Computed values

Crystal  Symmetry  Case  Theory  Remark  Result  observed
Li4PdPt4O12  C2/c  -  DFT (r2SCAN)  -  magnetic moment 0.00 μB per atom  -
tetragonal YCr4Fe8  I4/mmm, #139  -  DFT-PBEsol  -  theoretical band gap 0.00 eV  -
hexagonal LuBiF6  P-6m2, #187  -  hybrid DFT (HSE06)  -  theoretical least direct gap 7.15 eV; density 8.53 g/cm³; energy above competing phases 104 meV/atom  -
tetragonal RuBe2  P4/nmm, #129  -  DFT (r2SCAN)  -  formation energy -0.29 eV per atom  -
PbPtF6  R-3  -  hybrid DFT (HSE06)  -  theoretical band gap 4.07 eV  -
trigonal VFeSb2  P-3m1, #164  -  DFT (r2SCAN)  -  largest atomic moment 2.55 μB; magnetisation 0.00 T; size of the spin polarisation at Fermi level 0.0 %; lead of parallel spins over the best other order -58 meV per magnetic atom  -
tetragonal CaCr2P2  I4/mmm, #139  -  DFT (r2SCAN)  -  largest atomic moment 2.65 μB; magnetisation 0.00 T; size of the spin polarisation at Fermi level 0.0 %; lead of parallel spins over the best other order -130 meV per magnetic atom  -
tetragonal BaMgGe  P4/nmm, #129  -  r2SCAN+rVV10  -  density 4.58 g/cm³; energy above competing phases -102 meV/atom; cohesive energy 3.36 eV/atom; states at Fermi level 0.08 per eV per atom  density 4.54 g/cm³ (anti-PbFCl type, directly measured density)
Cr2SnO6  P42/mnm  -  DFT (r2SCAN)  -  magnetic moment 0.44 μB per atom  -
orthorhombic CoSeBr  Pmmn, #59  -  r2SCAN+rVV10  -  theoretical band gap 0.00 eV  -
tetragonal Tl2BaCl4  I4/mmm, #139  -  r2SCAN+rVV10  -  volume 29.8 Å³ per atom  -
monoclinic K3Mn2CrO6  C2/m, #12  -  r2SCAN+U+rVV10  -  largest atomic moment 3.36 μB; magnetisation 0.00 T; lead of parallel spins over the best other order -26 meV per magnetic atom  -
rhombohedral Ni6Mn3Se4S4  R3m, #160  treated as non-magnetic  DFT-PBE  -  volume 15.4 Å³ per atom  -
triclinic AgFeCl6  P-1, #2  -  r2SCAN+U+rVV10  -  density 3.25 g/cm³; energy above competing phases 75 meV/atom  -
Li3Cr3V2S8  P-3m1  transition: Curie  r2SCAN+rVV10 fit to orders  -  Curie-Weiss temperature by the fit to orders -320 K; magnon bandwidth by the fit to orders 229 meV; spin-wave stiffness by the fit to orders 176 meV Å²  -
orthorhombic Li4CO4  Cmcm, #63  -  hybrid DFT (HSE06)  -  theoretical least direct gap 8.03 eV  -
trigonal Ag5Re3O12  P321, #150  -  DFT (r2SCAN)  -  density 6.15 g/cm³; energy above competing phases 128 meV/atom; cohesive energy 4.70 eV/atom  -
B3 BeS  -  -  DFT-PBE  -  theoretical band gap 3.15 eV  band gap 5.5 eV
orthorhombic SbICl2  Pnma, #62  -  r2SCAN+D4  -  volume 34.2 Å³ per atom  -
orthorhombic CaMgTe2  Pna21, #33  -  DFT (r2SCAN)  -  formation energy -1.36 eV per atom  -
orthorhombic Gd3Al11  Immm, #71  -  DFT (r2SCAN)  -  density 4.69 g/cm³; energy above competing phases 24 meV/atom; cohesive energy 4.05 eV/atom; states at Fermi level 0.31 per eV per atom  -
tetragonal UAsS  I4/mmm, #139  -  r2SCAN+rVV10  the magnetic order is undecided  magnetic moment 0.86 μB per atom  UAsS (P4/nmm): saturation moment per atom 0.39 μB (4.2 K, spontaneous moment from easy-axis magnetisation)
monoclinic CdMnOF2  Cc, #9  -  r2SCAN+U  -  magnetic moment 0.00 μB per atom  -
tetragonal Tl2CdCl4  P4/mmm, #123  -  hybrid DFT (HSE06)  -  theoretical band gap 3.40 eV  -